Relaxed structures from a DFT study of Gd on C's site in C (Fd-3m); neutral

They can include metastable forms, forms that only their symmetry keeps from distorting, and reference structures, such as a clean host or a free molecule. Many lattices were held, and may come from another functional.

A supercell with the defect (63 C and 1 Gd atoms, net moment 1 μB), relaxed in r2SCAN:
64
Lattice="0 0 7.1222 0 -7.1222 0 7.1222 0 0" pbc="T T T"
Gd 0.205 -6.677 0.445
C 4.001 -6.677 0.445
C 2.264 -4.867 0.428
C 0.45 -3.116 0.445
C 3.997 -3.116 0.445
C 5.74 -1.397 0.399
C 5.74 -4.835 0.491
C 2.264 -1.365 0.462
C 3.119 -5.784 1.339
C 1.336 -3.998 1.337
C 4.857 -3.963 1.341
C 3.141 -2.247 1.322
C 6.685 -2.226 1.325
C 4.893 -0.433 1.323
C 1.559 -0.628 1.518
C 6.404 -5.455 1.668
C 3.99 -4.886 2.236
C 2.23 -3.117 2.226
C 5.783 -3.092 2.233
C 0.484 -1.359 2.249
C 4.015 -1.332 2.222
C 2.264 -6.694 2.255
C 5.74 -6.632 2.287
C 0.431 -4.825 2.297
C 1.336 -5.785 3.124
C 3.109 -4.005 3.117
C 1.332 -2.245 3.135
C 4.897 -2.217 3.107
C 3.141 -0.432 3.137
C 6.685 -0.435 3.116
C 4.857 -5.781 3.159
C 6.687 -3.959 3.164
C 0.45 -6.677 4.006
C 3.997 -6.677 4.006
C 2.23 -4.896 4.005
C 5.783 -4.889 4.03
C 0.453 -3.116 4.006
C 4.005 -3.116 4.006
C 2.23 -1.336 4.007
C 5.783 -1.343 3.982
C 6.687 -2.274 4.848
C 3.141 -5.8 4.875
C 6.685 -5.798 4.897
C 1.332 -3.987 4.877
C 4.897 -4.015 4.905
C 3.109 -2.228 4.895
C 4.857 -0.451 4.853
C 1.336 -0.448 4.888
C 5.74 -6.723 5.725
C 0.431 -1.407 5.715
C 2.264 -6.661 5.757
C 0.484 -4.874 5.763
C 4.015 -4.9 5.79
C 2.23 -3.115 5.786
C 5.783 -3.14 5.779
C 3.99 -1.346 5.776
C 6.404 -0.778 6.344
C 1.559 -5.605 6.494
C 4.893 -5.799 6.689
C 3.141 -3.985 6.69
C 6.685 -4.007 6.688
C 4.857 -2.269 6.671
C 1.336 -2.234 6.675
C 3.119 -0.449 6.674

A supercell with the defect (215 C and 1 Gd atoms, net moment 1 μB), relaxed in r2SCAN:
216
Lattice="0 0 10.6834 0 -10.6834 0 10.6834 0 0" pbc="T T T"
Gd 0.465 -10.26 0.187
C 7.555 -10.245 0.45
C 5.79 -8.453 0.449
C 2.31 -8.37 0.433
C 0.451 -6.666 0.45
C 4.043 -6.638 0.448
C 2.227 -4.891 0.449
C 5.785 -4.896 0.448
C 9.342 -4.901 0.449
C 7.527 -3.154 0.447
C 9.259 -1.421 0.432
C 5.78 -1.338 0.449
C 4.015 -10.229 0.451
C 9.32 -8.431 0.486
C 7.552 -6.663 0.451
C 0.435 -3.126 0.451
C 4.018 -3.13 0.452
C 2.253 -1.364 0.49
C 3.131 -9.34 1.339
C 6.672 -9.347 1.342
C 4.905 -7.558 1.34
C 1.34 -7.549 1.339
C 8.427 -7.539 1.338
C 3.123 -5.775 1.34
C 6.669 -5.781 1.339
C 10.236 -5.783 1.342
C 1.334 -4.01 1.343
C 4.9 -4.012 1.339
C 8.446 -4.017 1.34
C 3.143 -2.255 1.34
C 6.664 -2.234 1.34
C 10.229 -2.242 1.339
C 8.438 -0.452 1.339
C 4.898 -0.445 1.343
C 10.062 -9.173 1.554
C 1.519 -0.63 1.577
C 5.785 -10.238 2.232
C 4.012 -8.452 2.232
C 7.554 -8.455 2.236
C 2.229 -6.668 2.231
C 5.788 -6.673 2.232
C 9.344 -6.666 2.236
C 0.443 -4.896 2.232
C 4.008 -4.894 2.233
C 7.562 -4.899 2.232
C 2.226 -3.128 2.238
C 5.782 -3.119 2.233
C 9.341 -3.123 2.232
C 4.017 -1.338 2.238
C 7.557 -1.34 2.231
C 2.263 -10.255 2.28
C 9.31 -10.221 2.273
C 0.426 -8.422 2.273
C 0.46 -1.375 2.28
C 1.336 -9.345 3.133
C 4.901 -9.345 3.125
C 3.117 -7.564 3.12
C 6.673 -7.564 3.123
C 1.335 -5.78 3.125
C 4.896 -5.785 3.12
C 8.453 -5.784 3.123
C 3.117 -4.008 3.124
C 6.674 -4.007 3.12
C 10.234 -4.012 3.125
C 4.897 -2.228 3.124
C 8.453 -2.228 3.12
C 6.669 -0.447 3.125
C 10.233 -0.448 3.133
C 8.42 -9.356 3.155
C 10.245 -7.531 3.156
C 1.325 -2.265 3.16
C 3.154 -0.436 3.16
C 0.443 -10.238 4.016
C 4.027 -10.238 4.031
C 7.545 -10.238 4.028
C 2.227 -8.454 4.014
C 5.787 -8.454 4.011
C 9.341 -8.453 4.023
C 0.443 -6.657 4.028
C 4.007 -6.674 4.008
C 7.566 -6.677 4.011
C 2.227 -4.895 4.012
C 5.785 -4.896 4.01
C 9.343 -4.898 4.011
C 0.444 -3.138 4.031
C 4.004 -3.116 4.011
C 7.563 -3.119 4.008
C 2.23 -1.341 4.025
C 5.784 -1.338 4.012
C 9.343 -1.338 4.014
C 3.122 -9.344 4.903
C 6.669 -9.349 4.907
C 10.235 -9.346 4.903
C 1.337 -7.559 4.902
C 4.898 -7.564 4.896
C 8.454 -7.566 4.904
C 3.117 -5.783 4.897
C 6.675 -5.787 4.899
C 10.237 -5.78 4.907
C 1.332 -4.013 4.908
C 4.894 -4.005 4.899
C 8.452 -4.009 4.896
C 3.115 -2.227 4.905
C 6.671 -2.228 4.897
C 10.233 -2.233 4.903
C 1.335 -0.446 4.904
C 4.902 -0.443 4.908
C 8.448 -0.448 4.902
C 2.227 -10.236 5.788
C 5.786 -10.238 5.786
C 9.342 -10.24 5.787
C 0.445 -8.454 5.787
C 4.013 -8.451 5.783
C 7.565 -8.456 5.79
C 2.23 -6.668 5.783
C 5.788 -6.675 5.788
C 9.345 -6.677 5.79
C 0.443 -4.897 5.786
C 4.006 -4.893 5.788
C 7.564 -4.899 5.788
C 2.225 -3.116 5.791
C 5.782 -3.117 5.788
C 9.34 -3.124 5.783
C 0.441 -1.339 5.788
C 4.005 -1.336 5.791
C 7.557 -1.341 5.783
C 8.452 -9.35 6.676
C 1.339 -9.341 6.67
C 4.909 -9.344 6.666
C 3.125 -7.555 6.665
C 6.68 -7.566 6.678
C 10.239 -7.563 6.676
C 1.336 -5.772 6.666
C 4.898 -5.782 6.676
C 8.455 -5.791 6.678
C 3.114 -4 6.679
C 6.671 -4.009 6.676
C 10.233 -4.02 6.666
C 1.33 -2.229 6.676
C 4.889 -2.225 6.679
C 8.443 -2.237 6.665
C 10.229 -0.451 6.67
C 3.117 -0.441 6.676
C 6.661 -0.447 6.666
C 4.032 -10.232 7.542
C 7.538 -10.243 7.542
C 2.242 -8.438 7.539
C 0.449 -6.649 7.542
C 0.437 -3.143 7.542
C 9.327 -1.353 7.539
C 0.443 -10.237 7.556
C 5.793 -8.453 7.563
C 9.348 -8.459 7.571
C 4.012 -6.668 7.564
C 7.569 -6.68 7.569
C 2.228 -4.888 7.564
C 5.785 -4.896 7.567
C 9.341 -4.904 7.563
C 4.001 -3.112 7.57
C 7.557 -3.124 7.564
C 2.221 -1.332 7.571
C 5.776 -1.339 7.564
C 10.247 -9.359 8.45
C 3.174 -9.33 8.404
C 1.349 -7.506 8.404
C 10.219 -2.285 8.404
C 8.395 -0.46 8.404
C 1.321 -0.432 8.447
C 6.673 -9.349 8.454
C 4.913 -7.555 8.451
C 8.461 -7.572 8.463
C 3.125 -5.767 8.451
C 6.678 -5.789 8.457
C 10.237 -5.784 8.454
C 1.331 -4.007 8.454
C 4.891 -4.003 8.458
C 8.444 -4.024 8.451
C 3.108 -2.219 8.464
C 6.656 -2.236 8.451
C 4.896 -0.443 8.454
C 9.272 -10.287 9.295
C 2.299 -10.184 9.293
C 5.785 -10.238 9.347
C 0.492 -8.383 9.295
C 4.041 -8.433 9.337
C 5.794 -6.67 9.346
C 2.247 -6.639 9.337
C 0.443 -4.896 9.347
C 4.01 -4.886 9.347
C 7.559 -4.906 9.346
C 9.322 -3.153 9.337
C 5.775 -3.121 9.347
C 0.389 -1.41 9.293
C 7.528 -1.358 9.337
C 7.568 -8.461 9.351
C 9.35 -6.679 9.351
C 2.219 -3.112 9.352
C 4.001 -1.33 9.352
C 1.676 -8.998 9.964
C 9.887 -0.787 9.964
C 8.445 -9.362 10.248
C 4.906 -9.339 10.237
C 6.677 -7.564 10.241
C 10.25 -7.556 10.248
C 3.186 -7.494 10.241
C 1.341 -5.775 10.237
C 4.911 -5.769 10.241
C 8.452 -5.788 10.241
C 3.116 -4.003 10.242
C 6.657 -4.023 10.241
C 10.228 -4.017 10.237
C 8.383 -2.297 10.241
C 1.316 -2.236 10.249
C 4.892 -2.228 10.242
C 6.664 -0.452 10.237
C 3.125 -0.428 10.249

A supercell with the defect (63 C and 1 Gd atoms, net moment 1 μB), relaxed in HSE06 with r2SCAN's correction to the forces for the k-mesh:
64
Lattice="0 0 7.0868 0 -7.0868 0 7.0868 0 0" pbc="T T T"
Gd 0.181 -6.643 0.442
C 3.981 -6.643 0.442
C 2.254 -4.842 0.43
C 0.449 -3.1 0.442
C 3.977 -3.1 0.443
C 5.71 -1.391 0.4
C 5.711 -4.809 0.485
C 2.254 -1.358 0.455
C 3.103 -5.751 1.334
C 1.329 -3.976 1.333
C 4.832 -3.94 1.336
C 3.123 -2.232 1.317
C 6.65 -2.212 1.319
C 4.868 -0.428 1.318
C 1.545 -0.613 1.502
C 6.371 -5.421 1.664
C 2.254 -6.656 2.244
C 3.972 -4.861 2.225
C 2.219 -3.099 2.214
C 5.756 -3.077 2.221
C 0.479 -1.349 2.235
C 3.994 -1.324 2.21
C 5.711 -6.6 2.276
C 0.434 -4.799 2.286
C 1.329 -5.753 3.11
C 4.832 -5.749 3.146
C 3.093 -3.982 3.104
C 6.653 -3.937 3.149
C 1.325 -2.23 3.119
C 4.87 -2.204 3.093
C 3.123 -0.428 3.121
C 6.65 -0.43 3.101
C 0.449 -6.643 3.986
C 3.977 -6.643 3.986
C 2.219 -4.871 3.986
C 5.756 -4.865 4.009
C 0.451 -3.1 3.986
C 3.986 -3.1 3.986
C 2.219 -1.329 3.985
C 5.755 -1.335 3.962
C 6.652 -2.26 4.825
C 4.832 -0.448 4.829
C 3.123 -5.769 4.854
C 6.65 -5.766 4.874
C 1.325 -3.967 4.856
C 4.87 -3.992 4.881
C 3.093 -2.215 4.871
C 1.329 -0.443 4.865
C 5.71 -6.686 5.695
C 2.254 -6.63 5.728
C 0.479 -4.85 5.736
C 0.434 -1.401 5.685
C 3.972 -1.339 5.746
C 3.994 -4.875 5.761
C 2.219 -3.101 5.757
C 5.755 -3.123 5.75
C 6.37 -0.776 6.31
C 1.546 -5.583 6.472
C 4.832 -2.256 6.637
C 1.329 -2.221 6.642
C 3.103 -0.445 6.64
C 4.868 -5.768 6.657
C 3.123 -3.964 6.657
C 6.65 -3.985 6.655

A supercell with the defect (63 C and 1 Gd atoms, net moment 1 μB), relaxed in PBEsol with r2SCAN's correction to the forces for the k-mesh:
64
Lattice="0 0 7.1099 0 -7.1099 0 7.1099 0 0" pbc="T T T"
Gd 0.211 -6.681 0.425
C 3.994 -6.665 0.444
C 2.262 -4.854 0.435
C 0.449 -3.11 0.445
C 3.99 -3.109 0.446
C 5.726 -1.394 0.405
C 5.734 -4.831 0.489
C 2.258 -1.359 0.459
C 3.114 -5.769 1.34
C 1.334 -3.988 1.34
C 4.85 -3.956 1.34
C 3.132 -2.239 1.324
C 6.671 -2.219 1.324
C 4.884 -0.43 1.322
C 1.56 -0.623 1.525
C 6.407 -5.456 1.653
C 3.987 -4.877 2.232
C 2.226 -3.109 2.223
C 5.775 -3.089 2.228
C 0.478 -1.353 2.245
C 4.007 -1.328 2.218
C 2.262 -6.674 2.255
C 5.734 -6.62 2.278
C 0.434 -4.817 2.292
C 1.334 -5.769 3.121
C 3.103 -3.994 3.114
C 1.328 -2.237 3.132
C 4.886 -2.213 3.103
C 3.134 -0.429 3.134
C 6.67 -0.431 3.11
C 4.85 -5.769 3.153
C 6.676 -3.951 3.157
C 0.449 -6.664 3.998
C 3.99 -6.663 3.999
C 2.226 -4.885 4
C 5.775 -4.881 4.02
C 0.452 -3.109 3.999
C 3.998 -3.11 3.999
C 2.225 -1.332 4.001
C 5.772 -1.34 3.973
C 6.669 -2.268 4.841
C 4.844 -0.451 4.844
C 3.133 -5.785 4.87
C 6.671 -5.785 4.89
C 1.328 -3.977 4.871
C 4.886 -4.006 4.896
C 3.101 -2.222 4.887
C 1.33 -0.443 4.883
C 5.726 -6.704 5.715
C 2.259 -6.65 5.749
C 0.431 -1.403 5.706
C 0.479 -4.863 5.756
C 4.007 -4.89 5.78
C 2.225 -3.108 5.777
C 5.772 -3.135 5.769
C 3.981 -1.343 5.765
C 6.369 -0.789 6.32
C 1.561 -5.583 6.485
C 4.884 -5.786 6.679
C 3.134 -3.974 6.679
C 6.67 -3.999 6.678
C 4.845 -2.265 6.658
C 1.33 -2.226 6.666
C 3.112 -0.445 6.664
